Calculated properties

According to DFT-PBEsol, FeRu5Si4 (P4/mmm) (remark: not the ground state) has a volume per atom of 12.4 Å³/atom.
According to r2SCAN+rVV10, RuAu₂Br₆ (No. 148) has a volume per atom of 25.5 Å³/atom.
At the DFT (r2SCAN) level, hexagonal PdTe (strained +1.5% in shear between [11̄00] and [0001]) shows a mean NN distance of 2.793 Å, a distance from tellurium to the closest atom in its first coordination shell of 2.791 Å and a maximum distance from Te to its first-shell neighbors of 2.828 Å.
According to DFT (r2SCAN), Ir₆FeTi (No. 187) (remark: not the ground state) has a ρ of 18.59 g/cm^3, a mean NN distance of 2.681 Å, a unit-cell parameter a of 5.454 Å, a lattice parameter c of 4.358 Å and a mean bond length between the Fe site and its 12 nearest neighbours of 2.698 Å.
As measured, C10F8 (P21/c) has a volume of 11.76 Å³/atom (100 K, diffraction). At the PET-MAD-S 1.6+D3(BJ) (machine-learned potential) level, C10F8 (P21/c) shows a volume per atom of 12.0 Å³/atom.
At the PET-MAD-S 1.6 (machine-learned potential) level, CdHg2ZnTe4 (R3m) shows an E_f of -0.38 eV per atom.
At the DFT (r2SCAN) level, In₅BNAs₅ (No. 8) shows a DOS within ~0.4 eV of EF of 0.127 states/eV per atom.
At the PET-OMAD-S (machine-learned potential) level, Ga₇P₂N₄Sb (No. 160) (remark: without LO-TO splitting) shows a highest phonon wavenumber at q = 0 (without LO–TO splitting) of 613 cm-1.
At the hybrid DFT (HSE06) level, Sn₅Au₆ (No. 15) shows a calculated bandgap of 0.00 eV.
At the MS0 level, Pb₂GeO₄ (No. 139) (keeping the Ca₂GeO₄ lattice) shows an optical absorption threshold at 10 per micron of 2.684 eV, a R at 589 nm of 23.00 %, an index of refraction n for 589 nm light of 2.843, an extinction coefficient k at 589 nm of 0.000, an index of refraction n for 193 nm light of 2.665 and an extinction coefficient k at 193 nm of 1.643.
According to DFT-PBEsol, AlGa3P2As2 (R3m) has a volume per atom of 21.4 Å³/atom.
At the DFT-PBEsol level, Au₃Pt₄Cr (No. 139) shows a net magnetization of 0.38 μB/atom.
According to DFT (r2SCAN), rock-salt ZnSe (under 8 GPa pressure) has a DOS within ~0.2 eV of EF of 0.248 states/eV per atom and a Fermi velocity averaged over the Fermi surface of 4.485 10⁵ m/s.
According to hybrid DFT (HSE06), Sn₂NiMgO₆ (No. 146) (FM spin arrangement) has a net magnetization of 0.20 μB/atom.
According to PET-MAD-S 1.6+D3(BJ) (machine-learned potential), Li2InGaS4 (I-42m) has an elastic stiffness constant C44 of 26.61 GPa, a ν (Hill average) of 0.302, a polycrystalline longitudinal sound velocity of 4.879 km/s, a polycrystalline transverse sound velocity of 2.600 km/s and a Debye characteristic temperature from elastic data of 314.8 K.
At the r2SCAN+D3(BJ) level, SnCuO₂ (No. 12) (-3% equibiaxial strain in (010)) shows a volume per atom of 15.6 Å³/atom.
At the HSE06+BSE level, Al₂Mg₃SiO₈ (No. 8) shows a n at 589 nm including e–h interaction of 1.785.
Experiment gives HfPbO3 (Pbam) a volume of 14.10 Å³/atom (100 K, diffraction). At the DFT (r2SCAN) level, HfPbO₃ (No. 99) (remark: doubtful) shows a volume per atom of 14.1 Å³/atom.
At the HISS level, NiAg₇ (No. 12) shows a calculated bandgap of 0.00 eV.
At the r2SCAN+D3(BJ) level, TlGeS₃ (No. 162) shows a volume per atom of 23.3 Å³/atom.
According to WC, LiCaSeF (No. 129) has an elastic stiffness constant C33 of 85.27 GPa, an elastic stiffness constant C44 of 32.88 GPa, a ν (Hill average) of 0.249, a polycrystalline longitudinal sound velocity of 5.235 km/s, a polycrystalline transverse sound velocity of 3.027 km/s and a Debye characteristic temperature from elastic data of 390.8 K.
According to DFT-PBEsol, Co₂IrZr₃ (No. 164) has a ρ of 9.927 g/cm^3, a mean NN distance of 2.716 Å, a unit-cell parameter a of 4.519 Å, a lattice parameter c of 11.04 Å and a first-shell ⟨d⟩ at the Zr site of 2.903 Å.
According to DFT (LDA), Sc5In2N7 (C2/m) (C2/m order with 33% unlike pairs) has a calculated bandgap of 0.58 eV.
At the SCAN level, Mo₂CdCaO₈ (No. 82) shows an electron band mass of 1.24 m₀.